Computed values

Calculations on Ag2HgBr2I2 [P1] with r²SCAN yield a lowest optical phonon at the zone centre (negative if imaginary) of 20.98 cm⁻¹, a mean electronic relative permittivity of 4.582 and a long-wavelength refractive index (mean over directions) of 2.141. With AM05, we obtain for VMgO3 [Cmcm] (-3% uniaxial strain along [001]) a calculated band gap of 0.59 eV. Calculations on Zn2GeSiBiSb3 [P1] with LDA yield a density of states within about 0.2 eV of the Fermi level of 0.019 states/eV per atom. With PET-OMat-S (machine-learned potential), we obtain for WSc [P4/nmm] (on the lattice of TiW) (remark: without LO-TO splitting) a top optical phonon of 308 cm-1. With HSE06, we obtain for Li2O [Fm-3m] (+2.4% uniaxial strain along [110]) a calculated smallest direct gap of 6.956 eV. Calculations on Al4RuAgCo4 [P2/m] with SevenNet-0 (machine-learned potential) yield an energy of formation of -0.13 eV/atom. With EAM (force field), we obtain for Au5Ta [C2/m] (at 6 GPa) (remark: doubtful: it relaxed to a cell whose proportions differ from the given one's by over 8%) a volume of 16.8 Å³/atom. Calculations on RbRhSe2 [R3m] with PBEsol yield a bulk modulus of 58 GPa. Calculations on ordered Si0.5Sn0.5 [R-3m] with PET-OMat-S (machine-learned potential) (remark: without LO-TO splitting) yield a top optical phonon of 437 cm-1. Calculations on InB4NAs4 [R3m] with PET-MAD-S 1.6 (machine-learned potential) (remark: without LO-TO splitting) yield a top optical phonon of 918 cm-1. With N12, we obtain for V5Ni [Cmmm] (at 4.5 GPa) a volume of 12.2 Å³/atom. With r²SCAN, we obtain for CdBa2Te2F2 [P-4m2] (on the lattice of Ba2ZnTe2F2) a lowest optical phonon at the zone centre (negative if imaginary) of 52.10 cm⁻¹. Calculations on ordered Al0.6Ga0.4Sb0.4As0.6 [Cm] (-1% biaxial strain in the (001) plane) with PET-OMAD-S (machine-learned potential) yield an energy relative to the unstrained cell of 1.622 meV/atom and a mean in-plane stress, positive in tension of -1.060 GPa. With PBEsol, we obtain for CdCuAgSiTe4 [I-4] a volume of 28.8 Å³/atom. Calculations on Ga2AlN2P [P3m1] with MACE-MPA-0 (machine-learned potential) (remark: without LO-TO splitting) yield a top optical phonon of 586 cm-1. Calculations on Mn2OSe [I-42d] (on the lattice of Zn2OSe) with r²SCAN yield a mean distance to the nearest neighbour of 2.108 Å and a mean distance from the Mn site to its 2 nearest neighbours of 1.988 Å. With PBEsol, we obtain for ordered Ca2AsCl0.5I0.5 [R-3m] an elastic constant C13 of 20.00 GPa, an elastic constant C33 of 49.50 GPa, an elastic constant C44 of 19.10 GPa, a Poisson's ratio (Hill average) of 0.252, a longitudinal speed of sound in a polycrystal of 4.189 km/s and a transverse speed of sound in a polycrystal of 2.412 km/s. Calculations on B2 CsI with HSE06 yield a calculated band gap of 4.77 eV. When it is measured, the band gap is 6.3 eV (B2 (CsCl-type)). With MACE-MPA-0 (machine-learned potential), we obtain for Al3Ir2Mg [P4/mmm] a lowest optical phonon at the zone centre (negative if imaginary) of 61.52 cm⁻¹. Calculations on InAgAu [F-43m] with LDA (remark: without LO-TO splitting) yield a top optical phonon of 160 cm-1. With LDA, we obtain for defect chalcopyrite CdGa2Se4 [I-4] (on the lattice of MnGa2Se4) a calculated smallest direct gap of 1.274 eV. Experimentally, unstrained CdGa2Se4 (thiogallate, I-4) has a smallest direct gap of 2.32 eV (300 K, allowed transition, optical). Calculations on Ca2AuCu [P4/mmm] with rev-vdW-DF2 (remark: without LO-TO splitting) yield a top optical phonon of 200 cm-1. Calculations on ordered Mg0.4Hg0.6Se0.6Te0.4 [R3m] (+1.5% biaxial strain in the (0001) plane) with HSE06 yield a volume of 31.2 Å³/atom. With MS0, we obtain for AlNb2Hf [P4/mmm] (on the lattice of TaNb2Al) a density of states within about 0.2 eV of the Fermi level of 0.893 states/eV per atom and a mean Fermi velocity of 3.276 10⁵ m/s. Calculations on ordered SrS0.8Se0.2 [C2/m] with r²SCAN yield a volume of 28.2 Å³/atom. Calculations on Zn2OS [I-42d] (-3.6% biaxial strain in the (100) plane, other dimensions held) with LDA yield a calculated band gap of 1.31 eV. When ZnO0.5S0.5 (alloy) is measured, the band gap is 2.6 eV (films by pulsed laser deposition and ALD). Calculations on Cd2MgPbTeSSe2 [P1] with PET-OMat-S (machine-learned potential) yield an energy of formation of -0.65 eV/atom. With SG4, we obtain for AlPtPd2 [P4/mmm] an elastic Debye temperature of 321.8 K. Calculations on PtO2 [P63mc] with rev-vdW-DF2 yield a calculated band gap of 1.23 eV. Measurements on PtO2 (P-3m1) find a band gap of 1.3 eV (film, optical). With HSE06, we obtain for Pt2Ge3SeTe4 [Imm2] a volume of 22.9 Å³/atom. With optB88-vdW, we obtain for ordered In0.75Ga0.25P [Amm2] a volume of 26.3 Å³/atom. With Stillinger-Weber (force field), we obtain for ordered CdS0.2Se0.6Te0.2 [R3m] a lowest optical phonon at the zone centre (negative if imaginary) of 38.08 cm⁻¹.